{"compound": "tetragonal TiCaO3 perovskite", "system": "+1.6% strain applied along the [100] axis", "method": "rigid-ion Morse (force field)", "volume [Å3/atom]": 11.4, "lab value": "unstrained TiCaO3 (I4/mcm): volume 11.76 Å³/atom (298 K, diffraction)"}
{"compound": "Ti3Co13", "space_group": "P-6m2", "method": "PBEsol", "net magnetic moment μ [Bohr magnetons per atom]": 0.90}
{"compound": "TiMoNbO6", "space_group": "P-31c", "method": "MACE-MPA-0 (machine-learned potential)", "remark": "not the ground state", "elastic tensor component C44 [GPa]": 88.72, "Poisson's ratio from the Hill-averaged bulk and shear moduli": 0.316, "longitudinal sound velocity v_l (polycrystalline) [km s⁻¹]": 7.224, "polycrystalline shear wave velocity [km s⁻¹]": 3.746, "Debye characteristic temperature from elastic data [K]": 546.1}
{"compound": "tetragonal AgSr5", "space_group": "P4/mmm", "system": "+1% (100) biaxial strain", "method": "HISS", "calculated E_g [eV]": 0.00}
{"compound": "orthorhombic PdPt2Ta", "space_group": "Pmmn", "method": "HSE06", "mean density of states in a window of roughly ±0.2 eV centred on E_F [states/eV per atom]": 0.299}
{"compound": "hexagonal W3TaSe8", "space_group": "P-6m2", "method": "r2SCAN", "mean density of states in a window of roughly ±0.4 eV centred on E_F [states/eV per atom]": 0.201}
{"compound": "monoclinic Pt4Hf2Mg2SbAs3", "space_group": "C2", "method": "optPBE-vdW", "E_f [eV atom⁻¹]": -0.78}
{"compound": "SnSe", "space_group": "P-6m2", "method": "PBEsol", "mean density of states in a window of roughly ±0.2 eV centred on E_F [states/eV per atom]": 0.323, "average v_F [10⁵ m/s]": 6.805, "G_H [GPa]": 14.10, "Hill-averaged Young's modulus [GPa]": 38.52, "elastic tensor component C11 [GPa]": 48.97, "elastic tensor component C12 [GPa]": 34.80, "lab value": "SnSe (Pnma): Young's modulus 26.4 GPa (ultrasonic pulse echo); SnSe (α, Pnma): shear modulus 16 GPa"}
{"compound": "Cd2Zn4S5Te", "space_group": "P3", "system": "-1.5% biaxial strain in the (0001) plane", "method": "evGW0@r2SCAN", "calculated minimum direct band gap [eV]": 2.969}
{"compound": "rhombohedral PdCo4Mn2", "space_group": "R3m", "method": "MACE-MPA-0 (machine-learned potential)", "remark": "without LO-TO splitting", "highest Γ-point phonon frequency [cm⁻¹]": 232}
{"compound": "rhombohedral ZnIr4Sc3", "space_group": "R-3m", "method": "PET-OMat-S (machine-learned potential)", "volume [Å3/atom]": 16.1}
{"compound": "trigonal Ti4Mg2CN", "space_group": "P-3m1", "system": "in the Mg2Zr4CN lattice", "method": "HSE06", "calculated E_g [eV]": 0.00}
{"compound": "delafossite CuGaO2", "method": "HISS+SOC", "calculated minimum direct band gap [eV]": 4.822, "lab value": "CuGaO2 (Pna21): band gap 1.47 eV (powder, diffuse reflectance absorption edge)"}
{"compound": "Ti2Si2O7", "space_group": "C2/m", "system": "+0.75% uniaxial strain along [010]", "method": "r2SCAN", "remark": "doubtful: it relaxed to a cell whose proportions differ from the given one's by over 8%", "volume [Å3/atom]": 11.1}
{"compound": "SrO2", "space_group": "Pnma", "system": "+1.6% biaxial strain in the (001) plane", "method": "PBEsol", "maximum first-shell O–neighbour separation r_max [Å]": 1.487, "strain component in the direction normal to (001) [%]": -2.414}
{"compound": "orthorhombic SrBa2O3", "space_group": "Immm", "system": "ordered, space group Imm2", "method": "SevenNet-0 (machine-learned potential)", "volume [Å3/atom]": 20.6}
{"compound": "Fe5Ge", "space_group": "P4/mmm", "method": "LDA", "net magnetic moment μ [Bohr magnetons per atom]": 1.90}
{"compound": "Sr2CuWO6", "space_group": "C2/m", "method": "PBEsol", "volume [Å3/atom]": 12.4, "lab value": "Sr2CuWO6 (I4/m): volume 12.40 Å³/atom (diffraction)"}
{"compound": "Mn3In2Si", "space_group": "Cmmm", "method": "r2SCAN+rVV10", "volume [Å3/atom]": 15.7}
{"compound": "orthorhombic Al6Mn5", "space_group": "Immm", "method": "HSE12s", "remark": "doubtful: it relaxed to a cell whose proportions differ from the given one's by over 8%", "net magnetic moment μ [Bohr magnetons per atom]": 1.75}
{"compound": "rhombohedral PbCsBr3", "space_group": "R-3c", "method": "SevenNet-0 (machine-learned potential)", "volume [Å3/atom]": 42.1, "lab value": "PbCsBr3 (Pnma): volume 39.66 Å³/atom (293 K, diffraction)"}
{"compound": "CaMn2Sn2", "space_group": "I4/mmm", "method": "PBEsol", "remark": "not the ground state", "mass density [g cm⁻³]": 6.238, "average distance from each atom to its closest neighbor [Å]": 2.722, "lattice parameter along the a axis [Å]": 4.145, "cell parameter along the c axis [Å]": 12.01, "⟨d_NN⟩ (Mn site, 4-fold coordination) [Å]": 2.585}
{"compound": "monoclinic Ag5LaSe4", "space_group": "C2/m", "system": "(100)-plane biaxial strain: +1.6%, cell clamped out of plane", "method": "r2SCAN", "average distance from each atom to its closest neighbor [Å]": 2.712, "distance from lanthanum to the closest atom in its first coordination shell [Å]": 3.016, "maximum first-shell La–neighbour separation r_max [Å]": 3.093}
{"compound": "rhombohedral CdUO4", "space_group": "R-3m", "system": "(0001)-plane biaxial strain: +4.5%, cell clamped out of plane", "method": "HSE06", "calculated minimum direct band gap [eV]": 3.572, "hole effective mass (harmonic mean over directions) [m_0]": 2.334}
{"compound": "tetragonal Al4RuCr3", "space_group": "P4/mmm", "method": "PBEsol", "E_f [eV atom⁻¹]": -0.14}
{"compound": "trigonal HfSi5C3Ge3", "space_group": "P3m1", "method": "GFN1-xTB (tight binding)", "mean density of states in a window of roughly ±0.4 eV centred on E_F [states/eV per atom]": 0.360}
{"compound": "orthorhombic Br", "space_group": "Fmmm", "method": "HSE06+D3", "mass density [g cm⁻³]": 3.324, "average distance from each atom to its closest neighbor [Å]": 2.285, "lattice parameter along the a axis [Å]": 4.400, "lattice parameter b [Å]": 7.384, "cell parameter along the c axis [Å]": 9.826, "d_avg (Br site to first-shell neighbours) [Å]": 2.285, "lab value": "Br (solid, Cmce): density 4.1 g/cm³ (solidified)"}
{"compound": "monoclinic SnHfS3Se", "space_group": "Cm", "method": "HSE06+D3(BJ)", "calculated minimum direct band gap [eV]": 1.179}
{"compound": "orthorhombic Hg3Ni6V2Ta", "space_group": "Cmmm", "system": "in the TaV2Ni6Zn3 lattice", "method": "r2SCAN", "calculated E_g [eV]": 0.00}
{"compound": "tetragonal SnNiY2O6", "space_group": "P4/mmm", "method": "HSE03", "remark": "doubtful", "maximum site-projected spin moment [μB]": 1.693}
{"compound": "rhombohedral Pb2MnPtO6", "space_group": "R-3", "method": "PET-OMat-S (machine-learned potential)", "G_H [GPa]": 27.53, "Hill-averaged Young's modulus [GPa]": 74.60, "Poisson's ratio from the Hill-averaged bulk and shear moduli": 0.355, "longitudinal sound velocity v_l (polycrystalline) [km s⁻¹]": 3.572, "polycrystalline shear wave velocity [km s⁻¹]": 1.694, "Debye characteristic temperature from elastic data [K]": 240.3}
{"compound": "rhombohedral B6As", "space_group": "R-3m", "method": "PBEsol+D3(BJ)", "calculated E_g [eV]": 2.62, "lab value": "band gap 3.2 eV"}